Simulation summary

Formula	Symmetry	Method	Remark	ΔH<sub>f</sub> [eV atom⁻¹]	experiment
Mg<sub>6</sub>AuGa	#139	optB86b-vdW	-	-0.2	-
TiCuB	#164	r²SCAN	-	-0.5	-
SrAlPt<sub>2</sub>Ga<sub>4</sub>	#38	HSE	doubtful: it includes the strain energy of another functional's geometry	-0.6	-
IrRe<sub>3</sub>	#221	MS2	-	-0.1	-
Cd<sub>4</sub>HgSeTe<sub>4</sub>	#160	LAK	doubtful: it includes the strain energy of another functional's geometry	-0.5	-
HfPt<sub>7</sub>	#225	r²SCAN	-	-0.5	-
Cr6O	P-31m	GAM	-	0.2	-
AgSb2Sn	P4mm	r²SCAN-L	-	0.3	-
LaNi<sub>4</sub>Ag	#216	GGA-PBEsol	doubtful	-0.2	-
BaPdInSi<sub>2</sub>	#107	GGA-PBEsol	-	-0.5	-
SrZn<sub>4</sub>Pd	#187	SevenNet-l3i5 (machine-learned potential)	-	-0.4	-
Li2Ag2TiSe4	C222	MACE-MPA-0 (machine-learned potential)	-	-0.7	-
CsRbCd<sub>2</sub>P<sub>2</sub>	#99	DFT-LDA	-	-0.4	-
MgCaO<sub>2</sub>	#59	GGA-PBEsol	-	-2.9	-
Pb<sub>4</sub>HgSe<sub>2</sub>Te<sub>3</sub>	#160	HSE	-	-0.4	-
cadmium metaborate (CdB<sub>2</sub>O<sub>4</sub>)	#66	r²SCAN+D3(BJ)	-	-2.2	-
tin sesquisulfide (Sn<sub>2</sub>S<sub>3</sub>)	#164	r²SCAN+rVV10	-	-0.5	Sn2S3 (Pnma): formation enthalpy = -254.5 kJ/mol (powder, 298 K, Knudsen effusion mass loss)
Ba<sub>4</sub>MgSe<sub>5</sub>	#166	PET-OMAD-S (machine-learned potential)	-	-1.8	-
TaNb<sub>3</sub>VN<sub>5</sub>	#156	WC	doubtful: it includes the strain energy of another functional's geometry	-1.3	-
BeCd<sub>2</sub>Zn<sub>2</sub>Te<sub>5</sub>	#160	GGA-PBEsol	-	-0.3	-
CuIn<sub>4</sub>AlSe<sub>8</sub>	#111	PBEsol+D3(BJ)	doubtful: it includes the strain energy of another functional's geometry	-0.4	-
Zn5S4Se	R3m	GGA-PBEsol	-	-0.8	-
K<sub>2</sub>Mg<sub>3</sub>SiP<sub>4</sub>	#21	GGA-PBEsol	-	-0.6	-
Fe<sub>3</sub>Ni<sub>3</sub>Zn<sub>2</sub>C<sub>2</sub>	#69	r²SCAN+rVV10	-	0.0	-